| Formula | Symmetry | System | Functional | Remark | Result | experiment |
|---|---|---|---|---|---|---|
| Mn2NiAuPb2 | R3m, #160 | - | LAK | - | N(E) within ~0.2 eV of E_F 0.401 states/eV per atom; DOS spin polarization near E_F -0.66 %; largest local magnetic moment (spin contribution) 4.214 μ_B | - |
| MgCdAsCl | P-6m2, #187 | - | HSEsol | - | calculated E_g^dir 0.487 eV | - |
| PZT 50/50 | I4mm, #107 | - | r²SCAN0 | doubtful: it includes the strain energy of another functional's geometry | energy difference ΔE with respect to the Pmm2 ordered configuration 6.392 meV/atom | - |
| Ca2Cu3O4Cl2 | I4/mmm, #139 | - | SevenNet-0 (machine-learned potential) | - | bulk modulus B_0 65 GPa | - |
| AlSiGeTaO8 | I-4m2, #119 | - | SevenNet-0 (machine-learned potential) | - | heat of formation -2.44 eV/atom | - |
| Li8VO6 | R-3 | - | DFT-PBE | - | volume 8.3 Å³ per atom | - |
| PtCuSn2 | P-3m1, #164 | +1.6% biaxial strain in (0001), no Poisson relaxation | DFT-PBEsol | doubtful | total energy per atom referenced to zero strain 6.711 meV/atom | - |
| gupeiite (triiron silicide) | - | - | DFT-PBE | - | heat of formation -0.32 eV/atom | formation enthalpy = -103.2 kJ/mol, or -0.2674 eV/atom (298 K, calorimetry by Sommer) |
| Na6SbBi | P-6m2 | - | DFT (LDA) | without LO-TO splitting | top zone-centre optical mode 204 cm-1 | - |
| Fe3Co2 | I4/mmm | +2.25% biaxial strain in the (001) plane | MEAM (force field) | - | volume 11.8 Å³ per atom | - |
| Fe3PtPdNi | Amm2, #38 | +1.6% strain along [100], no Poisson relaxation | DFT-PBE | - | calculated band gap 0.00 eV | - |
| cesium auride | Pm-3m, #221 | -1.5% [111] uniaxial strain | DFT (LDA) | doubtful | ε(0) 10.0 | - |
| Hg2Pb | Fd-3m, #227 | - | DFT-PBE | - | mass per unit volume 12.23 g/cm3; mean nearest-neighbor separation 3.256 Å; cell length a 8.710 Å; ⟨d_NN⟩ (Hg site, 6-fold coordination) 3.079 Å | - |
| Li2CuTeS3I | Cm, #8 | +2% (010) biaxial strain | DFT-PBE | doubtful | mean in-plane stress (negative in compression) 0.875 GPa | - |
| NaAgO | I4/mmm, #139 | -2% [001] uniaxial strain | DFT-PBE | - | total energy per atom referenced to zero strain 1.608 meV/atom; σ_uniaxial (tensile > 0) -1.352 GPa | - |
| RuCuAl | F-43m | on the lattice of CoCuAl | DFT-PBEsol | - | mean nearest-neighbor separation 2.363 Å; ⟨d_NN⟩ (Ru site, 4-fold coordination) 2.363 Å | - |
| MgAg6Cl8 | Fm-3m, #225 | -0.8% (110) biaxial strain | PBE0@PBE | - | calculated E_g^dir 3.369 eV | - |
| cubic lead titanate | Pm-3m, #221 | - | DFT-PBEsol | - | Voigt–Reuss–Hill shear modulus 98.88 GPa; Young's modulus E in the Hill approximation 252.8 GPa; c11 318.3 GPa; c12 126.0 GPa; c44 100.7 GPa | C11 = 234 GPa (cubic paraelectric, 783 K), C44 = 62 GPa (cubic paraelectric, 783 K); PbTiO3 (P4mm): Young's modulus = 81 GPa (298 K) |
| Pb3C2Ge | P6_3mc, #186 | - | rev-vdW-DF2 | - | volume 23.2 Å³ per atom | - |
| MnTi2S2Se2 | C2/m, #12 | - | r²SCAN+rVV10 | doubtful: it includes the strain energy of another functional's geometry | heat of formation -1.39 eV/atom | - |
| LiAsCr4O8 | Imm2, #44 | - | DFT-PBEsol | - | total magnetic moment per atom 0.00 μB/atom | - |
| body-centered tetragonal zinc oxide | - | - | rigid-ion Morse (force field) | - | volume 12.1 Å³ per atom | ZnO (P63mc): volume = 11.90 Å³/atom (293 K, diffraction) |
| InGa2N3 | I-4m2, #119 | -2% [001] uniaxial strain | GW (G0W0 from PBE) | - | calculated E_g^dir 1.500 eV | - |
| TaSbO5 | Pm, #6 | - | DFT-r2SCAN | - | m_e* 0.48 m_e | - |
| La2MnAlO6 | P4/mmm, #123 | pressurized to 10 GPa | DFT-PBE | doubtful | largest local magnetic moment (spin contribution) 3.088 μ_B | - |
| LaCBr | - | 2D sheet, in the unit cell of YCBr | DFT-PBE | - | N(E) within ~0.2 eV of E_F 0.277 states/eV per atom | - |
| Ge5C | I-4m2, #119 | - | DFT (LDA) | doubtful | N(E) within ~0.2 eV of E_F 0.099 states/eV per atom | - |
| TcNBr | P-6m2, #187 | - | DFT-PBE | - | N(E) within ~0.2 eV of E_F 0.805 states/eV per atom | - |
| InGaSe2 | R3m | - | PBE+D3(BJ) | - | heat of formation -0.51 eV/atom | - |
| BiAlO3 | R3m | +1.5% biaxial strain in the (0001) plane | DFT (LDA) | - | volume 10.9 Å³ per atom | - |
| B2S2Te | I4_1md, #109 | pressurized to 3 GPa | DFT-PBE | - | ε(0) 9.4 | - |
| Nd2AlGaO6 | R-3, #148 | -1.5% (0001) biaxial strain | SevenNet-l3i5 (machine-learned potential) | - | total energy per atom referenced to zero strain 6.565 meV/atom; mean in-plane stress (negative in compression) -6.261 GPa | - |